Sr2CaLaIr (P4/mmm) / r2SCAN+rVV10 / D(E) averaged from about 0.4 eV below to about 0.4 eV above E$_F$ 0.734 states/eV per atom
AlCoTiV(110) slab (F$\bar{4}$3m), 6.3 Å film / MACE-MPA-0+D3(BJ) (machine-learned potential) / E$_{surf}$ 2.78 J/m2
AuInTe2 (P21) / PET-MAD-S 1.6+D3(BJ) (machine-learned potential) / compression modulus 41 GPa
L21 Ag$_2$InTm / hybrid DFT (HSE06) / net magnetization 0.42 μB per atom
L12 Pt3Ag (Pm-3m), Ca substituting for Ag, 1 in 8 / hybrid DFT (HSE06) / D(E) averaged from about 0.4 eV below to about 0.4 eV above E$_F$ 0.632 states/eV per atom
AlO$_4$W (C2/m), Co dopant on an Al site, 25% Co / hybrid DFT (HSE06) (remark: doubtful: the moment doesn't fit the electron count, so bands are partly filled on this k-mesh) / calculated widest gap in the density of states around E$_F$ 0.833 eV / calculated energy of the lowest unoccupied state relative to the highest occupied state 0.000 eV / net μ$_{spin}$ per cell 1 μ_B / largest local spin magnetic moment μ$_{spin}$ 0.731 μ_B
Br$_4$HgTl$_2$ (C2/m) / hybrid DFT (HSE06) / calculated bandgap 2.91 eV
N$_3$O$_2$Ti$_8$(110) slab (C2/m), 15.1 Å film / DFT-PBEsol / mean nearest-neighbour distance 2.034 Å / slab thickness between the outermost nuclei 13.48 Å / shortest nearest-neighbor distance 1.952 Å
HgZn5S4Te2 (R3), Sb substituting for S (site 1 of 2), 1 in 8 / hybrid DFT (HSE06) (remark: doubtful: it includes the strain energy of another functional's geometry) / substitution energy E$_{sub}$ 2.56 eV
CuIMgP (Pmm2) / DFT (r2SCAN) / enthalpy of formation -0.37 eV per atom
CaCl$_2$Cs$_2$I$_2$(100) slab (I4/mmm), 13.5 Å film / DFT (r2SCAN) / calculated bandgap 4.47 eV
AuNi(001) slab (P4/nmm), 6.9 Å film / hybrid DFT (HSE06) / net magnetization 0.37 μB per atom
Hf$_2$Zr$_7$(10$\bar{1}$0) slab (P$\bar{6}$2m), 7.5 Å film / WC / calculated bandgap 0.00 eV
Ag$_2$Al$_7$Y$_3$ (R$\bar{3}$m), Zr dopant on an Y site (20-fold site), 8.33% Zr / hybrid DFT (HSE06) / D(E) averaged from about 0.4 eV below to about 0.4 eV above E$_F$ 0.284 states/eV per atom
Al$_3$GaGe$_4$Mn$_4$ (I4mm) / hybrid DFT (HSE06) / calculated bandgap 0.00 eV
Hg2Zn3Se3Te2 (Cm), (010) surface, 8.5 Å film / r2SCAN+D3(BJ)-ATM / ionization potential (IP) 5.58 eV
GeLaRu$_2$Si (I4mm), neutral La vacancy defect, 25-atom cell / HSE12 / D(E) averaged from about 0.4 eV below to about 0.4 eV above E$_F$ 0.298 states/eV per atom
AlPSSi (P3m1), 2D sheet, 2 layers / HSE06+D3 (remark: doubtful) / ionization potential (IP) 6.77 eV
rock-salt HgTe (Fm-3m) / PET-MAD-S 1.6 (machine-learned potential) / G$_H$ 18.89 GPa / isotropic Young's modulus in the Voigt–Reuss–Hill (VRH) scheme 50.55 GPa / elastic stiffness constant C$_{11}$ 72.58 GPa / elastic stiffness constant C$_{12}$ 41.73 GPa / elastic stiffness constant C$_{44}$ 21.63 GPa / ν$_{VRH}$ 0.338; vs observed: HgTe (F-43m): shear modulus = 14.7 GPa, Young's modulus = 39.4 GPa (290 K, Hill average from single-crystal stiffnesses), Poisson's ratio = 0.344 (isotropic average of measured elastic constants)
Nb$_{14}$SnTa (P4/mmm) / DFT (r2SCAN) / unit cell dimension a 6.630 Å / unit-cell parameter c 6.645 Å
CoSc$_5$(100) slab (C2/m), 10.1 Å film / vdW-DF2 / electron work function 3.49 eV
Ge$_2$Pd$_3$SiTi$_3$ (P$\bar{6}$2m) / TM (remark: doubtful: it includes the strain energy of another functional's geometry) / enthalpy of formation -0.82 eV per atom
Cd$_4$HgS$_3$Se$_2$(100) slab (Imm2), 8.4 Å film / hybrid DFT (HSE06) / mean nearest-neighbour distance 2.518 Å / slab thickness between the outermost nuclei 6.937 Å / shortest nearest-neighbor distance 2.474 Å
Mn2ZrGe2, (100) film, about 8 Å thick (on the ordered crystal's own axes) / hybrid DFT (HSE06) / D(E) averaged from about 0.2 eV below to about 0.2 eV above E$_F$ 0.266 states/eV per atom / spin polarization ratio near the Fermi energy -16.24 % / largest local spin magnetic moment μ$_{spin}$ 3.934 μ_B
Ti3AuC (Pm-3m), B substituting for C, 1 in 8 / HISS / D(E) averaged from about 0.4 eV below to about 0.4 eV above E$_F$ 0.253 states/eV per atom
FeCu4SeS3 (Cm) / hybrid DFT (HSE06) / largest local spin magnetic moment μ$_{spin}$ 3.534 μ_B
thenardite-type cadmium orthosilicate(001) slab, 11.8 Å film / DFT (r2SCAN) / E$_{surf}$ 0.96 J/m2
SrIrCuZn (R3m) / DFT (LDA) / calculated bandgap 0.00 eV
CPRu$_2$Y (Cmcm) / optPBE-vdW / D(E) averaged from about 0.4 eV below to about 0.4 eV above E$_F$ 0.387 states/eV per atom
antimony oxysulfide(100) slab (Cmc2$_1$), 3.9 Å film / DFT-PBEsol (remark: doubtful: the cells may differ in a second way, such as a distortion that only some of them made, so their differences needn't come from the stated change) / electron affinity (EA) 3.73 eV
CsTeTl(11$\bar{2}$0) slab (P3m1), 14.9 Å film / DFT (LDA) / ionization potential (IP) 3.28 eV
CoNiCuSi (F-43m), neutral Ni-on-Cu antisite, 32-atom cell, from the pure elements / DFT-PBEsol / E$_f$ -0.13 eV